Compound & Space group & System & experiment & Functional & Remark & Result \\
\hline
In4TeSe2S & R3m, no. 160 & neutral vacancy on the Te sublattice, 32-atom cell, from the pure elements & - & MACE-MPA-0 (machine-learned potential) & doubtful: it includes the strain energy of another functional's geometry & E_form 1.29 eV \\
lonsdaleite (C) & P63/mmc & neutral H interstitial, 72-atom cell & - & r2SCAN+rVV10 & - & net spin magnetization integrated over the cell 1 Bohr magnetons; maximum spin magnetic moment on a single atom 0.142 Bohr magnetons \\
PbCdSTe & Cm, no. 8 & - & - & RPBE & - & volume 29.0 Å³/atom \\
B3AlP2As2 & Cm, no. 8 & - & - & PBEsol & - & volume 14.6 Å³/atom \\
CaCuP & P6_3/mmc, no. 194 & Pd atom occupying a Cu lattice site, 1 in 8 & - & r2SCAN+SOC & doubtful: it includes the strain energy of another functional's geometry & substitution energy -0.49 eV \\
Ga2BAs3 & Cm, no. 8 & neutral vacancy on the As sublattice (next to 2 B and 2 Ga), 30-atom cell & - & PBE & doubtful & net spin magnetization integrated over the cell 0.493 Bohr magnetons; maximum spin magnetic moment on a single atom 0.048 Bohr magnetons \\
Ge2Bi2Se5 & P-3m1, no. 164 & nanosheet, 1 layer & - & PBE0@PBE & - & computed lowest direct bandgap 1.645 eV \\
alpha-SnSe & - & nanosheet, 1 layer & SnSe (orthorhombic (GeS-type, Pnma)): electron affinity = 4.03 eV ((100) face, photoemission plus optical absorption) & SCAN & - & electron affinity χ 3.33 eV \\
dhcp Cu(0001) & - & 14.7 Å film & Cu (fcc, Fm-3m): work function = 4.65 eV (polycrystal, photoelectric) & PBE+D3 & - & work function Φ 4.84 eV \\
2H-WSSe & P6_3mc, no. 186 & nanosheet, 2 layers & - & MACE-MPA-0+D3(BJ) (machine-learned potential) & - & energy of cleavage 0.53 J m⁻² \\
hcp Ir(10-10) & P6_3/mmc, no. 194 & 7.1 Å film & bulk Ir (Fm-3m): band gap = 0 eV (a metal, no gap) & PBEsol & - & computed bandgap energy 0.00 eV \\
BaZnO2 & P3_121, no. 152 & - & - & PBE & - & formation energy per atom -2.02 eV per atom \\
TiNbB2(100) & Pmn2_1, no. 31 & 7.7 Å film & - & PBE & - & work function Φ 3.86 eV \\
LaNO4(110) & I4_1/amd, no. 141 & 5.0 Å film & - & PBE & - & surface energy per unit area 0.44 J m⁻² \\
InGaSSe & P3m1, no. 156 & nanosheet, 1 layer & - & HSE06@PBE & doubtful & ionization energy 6.34 eV \\
CaMgZn4As4 & P-1, no. 2 & neutral interstitial Cu atom, 30-atom cell & - & BLYP & - & computed energy gap between occupied and unoccupied states 0.000 eV \\
RuNiAl2(110) & P4/mmm, no. 123 & 6.3 Å film & - & PBE & - & electronic density of states near the Fermi level (within about 0.2 eV) 0.489 states/eV per atom \\
NiCu5(010) & C2/m, no. 12 & 11.3 Å film & - & PET-OMat-S (machine-learned potential) & - & surface energy per unit area 1.75 J m⁻² \\
NiAl5(100) & C2/m, no. 12 & 6.7 Å film & - & PBE & - & work function Φ 4.11 eV \\
Zn2PI & R3m & (11-20) surface, 8.1 Å film & - & revPBE & - & electron affinity χ 3.25 eV \\
MoN & P6_3/mmc, no. 194 & neutral interstitial B atom, 32-atom cell, Mo-rich & - & rSCAN & doubtful: it includes the strain energy of another functional's geometry & E_form 4.83 eV \\
WMoSe2Te2 & P3m1, no. 156 & neutral vacancy on the W sublattice, 24-atom cell, from the pure elements & - & PET-OMat-S (machine-learned potential) & doubtful: it includes the strain energy of another functional's geometry & E_form 2.56 eV \\
alpha-GeSe & Pnma, no. 62 & nanosheet, 3 layers & - & rev-vdW-DF2 & doubtful & directionally averaged hole effective mass (harmonic mean) 0.235 m₀ \\
Ge5Si5C2 & Pm & Ga substituting for Ge (site 2 of 5), 1 in 20 & - & r2SCAN & - & computed energy gap between occupied and unoccupied states 0.000 eV \\
alpha-cristobalite GeO2(001) & P4_12_12, no. 92 & 7.2 Å film & - & SCAN & doubtful: it includes the strain energy of another functional's geometry & surface energy per unit area 1.71 J m⁻² \\
MoVSSe3 & P3m1, no. 156 & neutral vanadium antisite on the Mo site, 24-atom cell, from the pure elements & - & PBE+D3(BJ) & - & E_form 0.20 eV \\
NaSbO2 & C2/c, no. 15 & - & - & r2SCAN & doubtful: it includes the strain energy of another functional's geometry & formation energy per atom -1.67 eV per atom \\
BiIn2SbTe6 & Cm, no. 8 & - & - & PET-MAD-S 1.6+D3(BJ) (machine-learned potential) & - & volume 32.1 Å³/atom \\
In2PAs & I-42d, no. 122 & - & - & PET-OMat-S (machine-learned potential) & - & lowest zone-center optical phonon frequency (negative if imaginary) 58.09 cm^-1 \\
MoAl5(10-10) & P6_322, no. 182 & 8.5 Å film & - & r2SCAN & - & electronic density of states near the Fermi level (within about 0.2 eV) 0.465 states/eV per atom \\
beta-Si3N4 & P63/m & O substituting for N (site 1 of 2), 1 in 16 & - & PBEsol & doubtful & lattice parameter a 7.620 Å; unit-cell edge length c 2.942 Å \\
W & Im-3m & - & longitudinal speed of sound = 5.22 km/s (ultrasonic), transverse speed of sound = 2.883 km/s (297 K, isotropic average from single-crystal elastic constants), Debye temperature = 315 K (average value) & PET-MAD-S 1.6 (machine-learned potential) & - & longitudinal sound velocity v_l (polycrystalline) 4.578 km s⁻¹; speed of sound (shear waves, polycrystal) 2.562 km s⁻¹; elastic Debye temperature θ_D 337.4 K \\